compound; space group; case; observed; functional; remark; volume [A^3/atom]
Zr6NbN7; R-3m, no. 166; (0001) in-plane biaxial strain of -1.5%; -; MACE-MPA-0 (machine-learned potential); -; 11.9
Sc3AlN4; Pmmm; -; -; PET-OMat-S (machine-learned potential); -; 10.8
ordered Mo0.875W0.125; Im-3m, no. 229; -; -; EAM (force field); -; 15.7
AgSn; P4/mmm, no. 123; -; -; DFT-PBEsol; -; 20.8
rock-salt SiC; Fm-3m; -; SiC (R3m): volume 10.35 Å³/atom (diffraction); DFT-PBEsol; -; 8.2
RuMoN2; R-3m, no. 166; at a pressure of 6 GPa; -; DFT (r2SCAN); -; 9.7
ordered InSe0.5S0.5; Pm, no. 6; -; -; rev-vdW-DF2; -; 28.5
CrZrCN; R3m, no. 160; -; -; PET-OMat-S (machine-learned potential); not the ground state; 10.8
ordered Ge0.75Sn0.25S0.5Te0.5; P4/mmm, no. 123; at a pressure of 1.5 GPa; -; PET-OMAD-S (machine-learned potential); -; 23.6
SnSi2O6; C222, no. 21; -; -; DFT (LDA); -; 15.5
RbLaO2; R-3m, no. 166; -; volume 19.82 Å³/atom (diffraction); PET-OMat-S (machine-learned potential); -; 20.2
cubic Laves phase LaAl2; Fd-3m; -; -; DFT (r2SCAN); -; 22.4
gallium nitride; -; (0001) in-plane biaxial strain of +1.2%; unstrained GaN (P63mc): volume 11.52 Å³/atom (diffraction); Stillinger-Weber (force field); -; 11.7
InNbC2; P63mc, no. 186; -; -; DFT-PBEsol; -; 15.2
YAlN2; R-3m; -; -; DFT-PBEsol; -; 11.3
MnCoP; P-62m, no. 189; -; MnCoP (Pnma): volume 11.64 Å³/atom (diffraction); MACE-MPA-0 (machine-learned potential); -; 11.2
ordered In0.5Ga0.5Sb; P3m1, no. 156; -; -; revTPSS; -; 31.8
AlNb3; Fm-3m, no. 225; -; -; PET-MAD-S 1.6 (machine-learned potential); -; 17.5
Mn2FeTe3; R-3c, no. 167; at a pressure of 2 GPa; -; CHGNet 0.3.0 (machine-learned potential); -; 18.2
WMoS3Se; P3m1; -1.6% biaxial strain in the (0001) plane; -; PBE+D3(BJ); -; 17.4
Ti2RuCu; P4mm, no. 99; -; -; PET-OMat-S (machine-learned potential); -; 14.6
hexagonal vanadium diboride; -; -; volume 7.82 Å³/atom (diffraction); DFT-PBE; -; 7.9
ordered Ga0.25Al0.75N; P-4m2, no. 115; at a pressure of 5 GPa; -; DFT-PBEsol; -; 10.4
Eu2NdPd2; R-3, no. 148; -; -; PBE+U; -; 29.0